[DFT (LDA)] CoNiAs (F-43m), (110)-oriented surface, d_slab = 7.6 Å: computed band gap Eg = 0.00 eV
[DFT-PBEsol] La3Rh4Ga2 (C2/m), neutral Rh_Ga center, 27-site supercell: density of states within about 0.4 eV of the Fermi energy = 0.640 states/eV per atom
[r2SCAN+D3(BJ)] WMoS4 (Amm2), V substituting for W, 25% V: lattice parameter a = 3.184 Å, b-axis lattice constant = 12.27 Å, c-axis length = 5.495 Å, ⟨d⟩ from the doped site to its 6 NNs = 2.349 Å, per-atom volume change ΔV/V0 = -1.702 %
[PET-OMAD-S (machine-learned potential)] Ca2MgAg3 (P-3m1): elastic constant C44 = 9.84 GPa, ν_VRH = 0.361, isotropic aggregate VP = 3.442 km/s, polycrystalline transverse sound velocity = 1.604 km/s, ΘD (elastic) = 191.7 K
[DFT-HSE06] KPO2F2 (Pnma), neutral P vacancy, 24-atom cell, from the pure elements: formation enthalpy = 10.66 eV
[PET-MAD-S 1.6 (machine-learned potential)] La3YSc4Pt8 (I4/mmm): average volume per atom = 20.4 Å³ per atom
[HSE12s] V3NiO8 (C2), neutral Ni-on-V antisite (site 1 of 2), 24-atom cell: total magnetic moment per cell = 7 μB, maximum spin magnetic moment on a single atom = 2.273 μB
[DFT-PBEsol] BaPd4Ge4 (I4/m), (001)-oriented surface, d_slab = 4.8 Å: density of states within about 0.2 eV of the Fermi energy = 0.225 states/eV per atom
[WC] MoRh3Zn2 (P4/mmm), (101)-oriented surface, d_slab = 8.2 Å (remark: doubtful: it includes the strain energy of another functional's geometry): surface energy γ = 2.50 J m-2
[DFT-PBEsol] Ba2ZnCdO2S2 (Cm): E_form = -1.75 eV per atom
[DFT-r2SCAN] Fe2Co5Ni4Pd (C2/m): net magnetization = 1.52 Bohr magnetons per atom
[DFT (LDA)] TiCoPtGa (I-4m2): computed band gap Eg = 0.00 eV
[DFT-HSE06] SrZn2F6 (C2/m), (010)-oriented surface, d_slab = 6.0 Å: computed band gap Eg = 6.72 eV
[WC] titanium(IV) sulfide (I4_1/amd), Sr_Ti center, 1 in every 8 substituted: maximum spin magnetic moment on a single atom = 0.000 μB
[DFT-PBEsol] CsUAgSe3 (Cmcm): lattice parameter a = 4.169 Å, b-axis lattice constant = 15.69 Å, c-axis length = 10.67 Å [observed: a = 4.219, b = 15.661, c = 10.844 Å (153 K, diffraction, on the paper's own axes)]
[DFT-HSE06] SrH2PbO2Br2 (Cm), (010)-oriented surface, d_slab = 6.0 Å: computed band gap Eg = 4.29 eV
[DFT-PBEsol] ZrAuIn (P6_3mc): density of states within about 0.4 eV of the Fermi energy = 0.408 states/eV per atom
[DFT-HSE06] Cu5Zn2Al (I4/mmm), (100)-oriented surface, d_slab = 3.7 Å (remark: doubtful): density of states within about 0.2 eV of the Fermi energy = 0.212 states/eV per atom
[DFT-r2SCAN] RbK2I3 (Immm): CBM effective mass = 0.34 m0
[MS1] MgAu6 (P4/mmm): density of states within about 0.4 eV of the Fermi energy = 0.279 states/eV per atom
[r2SCAN+D3(BJ)] HfZr3SeTe7 (Pm), neutral V_Te center (site 5 of 7), 24-site supercell: density of states within about 0.4 eV of the Fermi energy = 0.393 states/eV per atom
[v2-sregTM] RuIrCu, (101) film, about 10 Å thick: density of states within about 0.2 eV of the Fermi energy = 0.979 states/eV per atom
[DFT-r2SCAN] TiCu2Ni3 (Imm2): density of states within about 0.4 eV of the Fermi energy = 0.704 states/eV per atom, Voigt–Reuss–Hill shear modulus = 85.17 GPa, Hill-averaged Young's modulus = 222.4 GPa, alloy formation enthalpy from the F-43m parent compounds TiCu5 and TiNi5 = 5.962 meV/atom, ν_VRH = 0.305, isotropic aggregate VP = 6.074 km/s
[DFT-r2SCAN] Co8Au (I4/mmm): E_form = 0.06 eV per atom